crystal; space group; functional; remark; result; experimental value
NiBaO₂; Cmcm; r²SCAN+U shifted to the HSE06 gap; -; "theoretical onset–gap separation (E_onset − E_gap) 0.22 eV; direct absorption onset at α = 10 μm⁻¹ 3.90 eV; α at 589 nm (direct transitions only) 0.00 per μm; maximum theoretical PV efficiency for a 0.5-micrometer-thick absorber (direct absorption only) 5.3 %"; -
YbAgCs₂Br₆; Fm3̄m; r²SCAN+rVV10; -; ΔE_f -1.73 eV/atom; -
RuNbTa₂; P4/mmm; r2SCAN; metallic, and in good metals electrons carry most of the heat; "Pugh's ductility index (B/G) 2.40; compressional wave velocity 5.12 km s⁻¹; transverse elastic wave velocity v_t 2.65 km s⁻¹; mean acoustic wave velocity 2.97 km s⁻¹; Debye temperature θ_D 345 K; κ_min 0.88 W m-1 K-1"; -
PaSr₂Na₃Se₆; C2/m; r²SCAN+rVV10; -; "average atomic basin volume of sodium from Bader analysis 9.9 Å³; average atomic basin volume of strontium from Bader analysis 19.1 Å³; average atomic basin volume of protactinium from Bader analysis 20.0 Å³; average atomic basin volume of selenium from Bader analysis 40.1 Å³"; -
NiPSe3; C2/m; r²SCAN+rVV10 shifted to the HSE06 gap; -; "index of refraction at 589 nm for light polarized perpendicular to the ab-plane 2.74; b-axis refractive index at 589 nm 3.67; refractive index along the a axis at 589 nm 3.78"; -
InCaRbBr₆; P3̄1c; r²SCAN + spin-orbit coupling; -; "SOC-induced valence-band spin splitting 0.00 meV; α (VB spin splitting) 0.00 eV Å; conduction-band spin splitting 0.00 meV; conduction band spin splitting parameter α_c 0.00 eV Å"; -
C₁₄H₁₆CdN₁₀O₈; P1̄; HSE06; -; "theoretical min. direct gap 4.21 eV; theoretical E_gap with SO coupling 4.00 eV"; -
GaMgF₅; Immm; r²SCAN shifted to the HSE06 gap; -; "long-wavelength limit of the optical refractive index n_∞ 1.39; optical dielectric constant 1.94; optical constant n at 589 nm 1.40; Δn (long-wavelength limit) 0.011; birefringence at 589 nm 0.011; reciprocal dispersive power 110"; -
InCsP; C2/m; r²SCAN+rVV10; -; "density of states effective mass for electrons 1.0 m0; N_C (300 K) 2.6e+19 cm^-3; ΔE to next CB 0.70 eV; effective mass of holes 0.98 m0; hole density-of-states effective mass 2.0 m0; N_V (300 K) 7.2e+19 cm^-3"; -
Ag₃Pd₄Mg; I4/mmm; r2SCAN; -; Fermi-level density of states 0.33 per eV per atom; -
PtZrSi; Pnma; r2SCAN; -; volume per atom 16.4 Å3/atom; volume 16.17 Å³/atom (295 K, diffraction)
AlGaNi₆; P4/mmm; r2SCAN; -; "Al 3p electron count per atom (filled states) 2.4; aluminum 3p band centre (filled states only, Fermi level at zero) -4.35 eV"; -
InFe₂Th₂; Cmmm; r2SCAN; -; "electric field gradient V_zz at Th -9.02 ×10²¹ V/m²; EFG asymmetry parameter η at the Th site 0.31; size of the Th NMR quadrupolar coupling C_Q 678 MHz; highest nuclear quadrupole resonance frequency of thorium 200 MHz; electric field gradient V_zz at Fe 6.44 ×10²¹ V/m²; EFG asymmetry parameter η at the Fe site 0.54"; -
SnRh₂Zr₂; P4/mbm; r2SCAN; -; "electric field gradient V_zz at Zr 8.59 ×10²¹ V/m²; EFG asymmetry parameter η at the Zr site 0.60; size of the Zr NMR quadrupolar coupling C_Q 36.6 MHz; highest nuclear quadrupole resonance frequency of zirconium 10.3 MHz; electric field gradient V_zz at Rh 9.70 ×10²¹ V/m²; EFG asymmetry parameter η at the Rh site 0.50"; -
Sr₂CuAs₂O₈; C2/m; r2SCAN; -; "C44 4.6 GPa; C55 23.3 GPa; C66 18.1 GPa; C15 3.7 GPa; C25 3.4 GPa; C35 -3.1 GPa"; -
VMn₃Te₈; R3̄m; r²SCAN+rVV10; -; "logarithmic volume derivative of the magnetic moment 0.48; bulk modulus −V(∂P/∂V) 30.5 GPa"; -
ZnCo₈; I4/mmm; r2SCAN; -; "worst-axis resistivity scaling figure of merit ρ_0 × λ 10.7 ×10⁻¹⁶ Ω m²; spin polarization of the current 63 %"; -
CdKICl₂; Cmcm; r²SCAN+rVV10; -; "electric field gradient V_zz at K -1.36 ×10²¹ V/m²; EFG asymmetry parameter η at the K site 0.53; size of the K NMR quadrupolar coupling C_Q 1.99 MHz; highest nuclear quadrupole resonance frequency of potassium 1.04 MHz; electric field gradient V_zz at Cd -18.4 ×10²¹ V/m²; EFG asymmetry parameter η at the Cd site 0.00"; -
SnSr₆Si₂; Immm; HSE06; -; theoretical energy band gap 0.00 eV; -
Fe₂U₃Ge₇; Cmmm; r2SCAN; -; "worst-axis resistivity scaling figure of merit ρ_0 × λ 67.1 ×10⁻¹⁶ Ω m²; spin polarization of the current -40 %"; -
C₁₂H₁₀Cl₂N₂O₆; P1̄; r²SCAN+rVV10 shifted to the HSE06 gap; -; "long-wavelength limit of the optical refractive index n_∞ 1.80; optical dielectric constant 3.25; optical constant n at 589 nm 1.85; Δn (long-wavelength limit) 0.429; birefringence at 589 nm 0.482; reciprocal dispersive power 22"; -
Pd5Pt4Ge4; I4/m; r2SCAN; -; D(E_F) with spin-orbit interaction 0.28 per eV per atom; -
apatite-type Mn₃Ba₅O₁₂F; -; r²SCAN+U shifted to the HSE06 gap; -; "long-wavelength limit of the optical refractive index n_∞ 1.92; optical dielectric constant 3.68; optical constant n at 589 nm 1.97; Δn (long-wavelength limit) 0.008; birefringence at 589 nm 0.007; reciprocal dispersive power 23"; -
Pb₃Pt₂RhLaCa₂; Amm2; r2SCAN; -; "Drude plasma energy ħΩ_p 2.99 eV; square root of the mean-square Fermi velocity 3.54 ×10⁵ m/s; bulk resistivity × electron mean free path 22.3 ×10⁻¹⁶ Ω m²; smallest principal plasma frequency 2.74 eV; largest principal plasma frequency 3.37 eV; ρ × λ (best axis) 17.9 ×10⁻¹⁶ Ω m²"; -